Calculated properties

We ran PET-OMAD-S+D3(BJ) (machine-learned potential) on CaMg2Sb2 (space group P-3m1, No. 164) ((0001) in-plane biaxial strain of +0.75%) and found that its volume per atom is 26.6 Å³/atom. When unstrained CaMg2Sb2 (P-3m1) is measured, the volume is 28.51 Å³/atom (diffraction).

We ran PET-MAD-S 1.6 (machine-learned potential) on C5VZr4 (space group R-3m, No. 166) ((0001) in-plane biaxial strain of +1.5%) and found that its volume per atom is 12.5 Å³/atom.